Calculated properties

1. monoclinic Al2Zr2O7 [#12], external pressure of 4 GPa: rigid-ion Morse (force field) volume per atom 11.6 Å³/atom
2. ZnSnPAs [I212121], +2% biaxial strain in the (001) plane: DFT (PBE) strain-induced change in total energy 5.297 meV/atom, direction-averaged in-plane stress σ_ip (positive for tension) 1.703 GPa
3. SnSiO4 [P2]: WC theoretical E_gap 2.60 eV
4. Fe3CoPd3 [I4mm]: DFT (LDA) magnetic moment per atom 1.54 μB/atom
5. tetragonal Rb4HCl3 [#123], ε_biax = -1.5% in the (100) plane, all other strains zero: PBE0@PBE theoretical E_gap 5.14 eV
6. hexagonal Co2Au [#194], external pressure of 6 GPa: SCAN near-Fermi-level density of states (DOS, window half-width ≈ 0.2 eV) 0.861 states/eV per atom, spin polarization near E_F -69.57 %, largest on-site spin moment 1.976 Bohr magnetons
7. PbTiSe3, freestanding sheet: DFT (PBE) near-Fermi-level density of states (DOS, window half-width ≈ 0.2 eV) 0.378 states/eV per atom
8. Ge3Si3N8 [Pm], +1.5% shear strain between [100] and [010]: PBE0@PBE theoretical lowest direct band-gap energy E_dir 5.634 eV
9. cubic gallium antimonide, uniaxially strained by +1% along [111]: DFT (PBE) volume per atom 30.1 Å³/atom
10. WC-type hafnium nitride: DFT (r2SCAN) DOS at the Fermi level 0.867 states/eV per atom, ⟨v_F⟩ 3.194 10⁵ m/s
11. monoclinic HfPtTe4 [#10], external pressure of 4 GPa: r2SCAN+D3(BJ) longest Te–X distance (X = first-shell neighbor) 2.852 Å, relative volume variation -10.02 %
12. hexagonal aluminum phosphide [#186], constrained to the AlAs lattice: DFT (PBE) elastic stiffness constant C33 118.7 GPa, elastic stiffness constant C44 37.16 GPa
13. Fe3Ni3C2 [C2]: PET-OMat-S (machine-learned potential) bulk elastic modulus 216 GPa
14. trigonal BaCaSb4O12 [#162]: HSE06@PBE theoretical E_gap 4.67 eV
15. hexagonal ordered W0.5Mo0.5S2 [#187], under biaxial strain of -1.5% in the (0001) plane: B3PW91 theoretical E_gap 1.85 eV; vs measured: unstrained W0.5Mo0.5S2 (alloy, P63/mmc): band gap = 1.4 eV (photoluminescence at ambient conditions)
16. tetragonal TiHfCN [#123], under biaxial strain of -1% in the (001) plane: DFT (PBEsol) near-Fermi-level density of states (DOS, window half-width ≈ 0.2 eV) 0.307 states/eV per atom, ⟨v_F⟩ 6.488 10⁵ m/s
17. rhombohedral RuNiSi4 [#166], external pressure of 1.5 GPa: WC near-Fermi-level density of states (DOS, window half-width ≈ 0.2 eV) 0.345 states/eV per atom
18. ScSbS3, sheet: WC electron band mass 0.28 m₀
19. trigonal CoAg2Al3 [#156], alternating spin-up and spin-down (0001) planes: BLYP near-Fermi-level density of states (DOS, window half-width ≈ 0.4 eV) 0.582 states/eV per atom, largest on-site spin moment 0.887 Bohr magnetons
20. Na7LiB4O10 [P1], +2% biaxial strain in the (001) plane: DFT (PBE) unit cell dimension a 6.566 Å, lattice parameter b 6.654 Å, cell parameter along the c axis 6.592 Å, volumetric mass density 2.371 g/cm^3, mean distance to the closest neighbouring atom 1.710 Å, minimum first-shell distance around Li 2.004 Å
21. monoclinic HfCo3Si4 [#6]: MACE-MPA-0 (machine-learned potential) bulk elastic modulus 173 GPa
22. orthorhombic Pb2TiSnO6 [#25], uniaxially strained by -0.5% along [100]: DFT (r2SCAN) strain-induced change in total energy 0.199 meV/atom, longitudinal stress in uniaxial tension (+) or compression (−) -0.973 GPa
23. monoclinic Na2CoAlO4 [#12]: DFT (PBEsol) lowest zone-center optical phonon frequency (negative if imaginary) 192.9 cm⁻¹
24. VSeTe, sheet, +0.5% biaxial strain in its plane: DFT (PBE) ionisation energy 5.26 eV